Within PBE+D3(BJ), a two-dimensional structure of niobium disulfide (NbS2) (P63/mmc) (number of layers: 2) is found to have a cleaving energy of 0.62 J m⁻².
Within PBE, the Cs2AgGaF6 (110) surface (Fm-3m) (slab thickness = 6.4 Å) is found to have an average nearest-neighbour interatomic distance of 2.184 Å, a film thickness (nucleus to nucleus) of 5.430 Å and a smallest interatomic separation of 1.863 Å.
Within rev-vdW-DF2, a two-dimensional structure of LiSbO2 (P4mm) (layer number N = 1) (remark: doubtful) is found to have a VBM depth below vacuum of 5.09 eV.
Within r²SCAN, a neutral O-site vacancy (site 6 of 6) in ordered Hf0.25Zr0.75O2 (Amm2) (24-atom cell, μ_i = μ_i(pure element)) (remark: doubtful) is found to have an E_form of 6.66 eV.
A neutral As-on-Fe antisite defect (9-fold site) in tetragonal diiron arsenide (P4/nmm) (24-atom simulation cell) was studied in PBE, where its average outward displacement of the defect's nearest neighbors equals 0.052 Å and its largest displacement magnitude among host-lattice atoms equals 0.172 Å.
A neutral O-site vacancy in monteponite (cadmium oxide) (32-atom simulation cell) was studied in PBEsol, where its computed width of the largest electronic gap close to E_F equals 0.252 eV and its computed ε(lowest unoccupied) − ε(highest occupied) equals 0.252 eV. Experiment gives undoped CdO (Fm-3m) an optical gap of 2.1 eV (mostly optical data, may exceed electronic gap).
Within r²SCAN, a neutral Si-site vacancy (site 1 of 4) in ordered W0.75Mo0.25Si2 (P2/m) (24-atom cell, μ_i = μ_i(pure element)) is found to have an E_form of 2.87 eV.
A (110)-oriented film of PtAl (~13 Å thick, outermost Al replaced by Ga) was studied in PBEsol, where its work function equals 4.80 eV.
the BaHfSbBi (11-20) surface (R3m) (slab thickness = 8.8 Å) was studied in optB88-vdW (remark: doubtful: it includes the strain energy of another functional's geometry), where its specific surface energy equals 0.73 J m⁻².
the CdI2-type iridium ditelluride (10-10) surface (slab thickness = 6.8 Å) was studied in optB88-vdW, where its work function equals 4.81 eV. Experimentally, IrTe2 (P-3m1) has a work function of 5.3 eV (single crystal, (001) face, 298 K, photoemission secondary-electron edge).
Within PBE, the Nb3Te4 (0001) surface (P63/m) (slab thickness = 3.6 Å) is found to have a computed band gap E_g of 0.00 eV. Measurements on bulk Nb3Te4 (Nb3Te4 type, P63/m) find a band gap of 0 eV (a metal, no gap).
Within PBE, the BeSnAs2 (11-20) surface (R3m) (slab thickness = 5.9 Å) is found to have a computed band gap E_g of 0.00 eV.
A two-dimensional structure of ordered InSe0.5S0.5 (R3m) (number of layers: 4) was studied in PET-OMat-S+D3(BJ) (machine-learned potential), where its cleaving energy equals 0.31 J m⁻².
Within PBEsol, the HfTaNbC3 (010) surface (Imm2) (slab thickness = 6.7 Å) is found to have a specific surface energy of 1.77 J m⁻².
Within PET-OMat-S (machine-learned potential), Al2B2P3N (Imm2) (remark: doubtful: it includes the strain energy of another functional's geometry) is found to have a mixing energy relative to AlBN2 and AlBP2 in the Imm2 structure of 18.10 meV/atom.
the M'-type yttrium tantalate (010) surface (slab thickness = 5.5 Å) was studied in PBEsol, where its VBM depth below vacuum equals 7.68 eV.
Within PET-OMat-S (machine-learned potential), LaTh2Ir3Cd3 (Amm2) is found to have a heat of formation of -0.60 eV per atom.
ordered Sn0.25Si0.75C (P3m1) was studied in r²SCAN (remark: doubtful: it includes the strain energy of another functional's geometry), where its heat of formation equals 0.05 eV per atom.
The (11-20) surface of YLuSe2F2 (R-3m) (6.1 Å film) was studied in PBE, where its electron affinity χ equals 2.92 eV.
Substitutional Sb on the Pb site in lead titanate (PbTiO3) (P-1) (1-in-8 replacement) was studied in PET-OMat-S (machine-learned potential), where its ΔE_sub equals 0.32 eV.
Within r²SCAN, a neutral Nb-site vacancy in L21 NbRu2Al (32-atom cell, μ_i = μ_i(pure element)) is found to have an E_form of 5.13 eV.
Within WC, ZrPdTe4 (C2/m) (remark: doubtful: it includes the strain energy of another functional's geometry) is found to have a heat of formation of -0.52 eV per atom.
6H-ZnS (P63mc) was studied in Stillinger-Weber (force field), where its atomic volume equals 19.8 Å3/atom. In experiments on ZnS (4-layer polytype, P63mc), the volume is 19.81 Å³/atom (diffraction).
A two-dimensional structure of B2CSe (R3m) (number of layers: 2) was studied in HSE06@PBE (remark: doubtful), where its electron affinity χ equals 2.95 eV.
Within PBEsol, the tetragonal rutile vanadium dioxide (100) surface (slab thickness = 6.8 Å) is found to have a work function of 5.68 eV. In experiments on VO2 (P21/c), the work function is 4.81 eV.
Within PBEsol, the RuIr (11-20) surface (P-6m2) (slab thickness = 5.4 Å) is found to have a DOS near E_F (about ±0.2 eV) of 1.590 states/eV per atom.
Within PBEsol, the WNbO4 (010) surface (Cmmm) (slab thickness = 14.1 Å) is found to have a work function of 4.95 eV.
Within BLYP, substitutional Pb on the Al site in ordered In0.75Al0.25P (P-42m) (doped at 1 in 4, biaxially strained by -2.4% in the (001) plane) (remark: doubtful: it includes the strain energy of another functional's geometry) is found to have a ΔE_sub of 2.87 eV.
Within PBEsol, a two-dimensional structure of Nb3SnS8 is found to have an average nearest-neighbour interatomic distance of 2.474 Å, a distance between the outermost atomic planes of 2.907 Å, a cell length a of 7.046 Å, an average distance d_avg from Sn to the 6 nearest atoms of 2.581 Å and an average distance d_avg from Nb to the 6 nearest atoms of 2.471 Å.
Within PBE, tetragonal strontium molybdate is found to have a heat of formation of -2.58 eV per atom. When it is measured, the formation enthalpy is -1549 kJ/mol, or -2.676 eV/atom (298 K, Kubaschewski's thermochemical tables).
Within PBE, the α-cristobalite silica (001) surface (P43212) (slab thickness = 8.8 Å) is found to have a computed band gap E_g of 3.59 eV. Measurements on bulk SiO2 (phase not stated) find a band gap of 8.6 eV.
The (010) surface of WMoGeSi3 (Amm2) (9.2 Å film) was studied in SevenNet-0 (machine-learned potential), where its specific surface energy equals 0.98 J m⁻².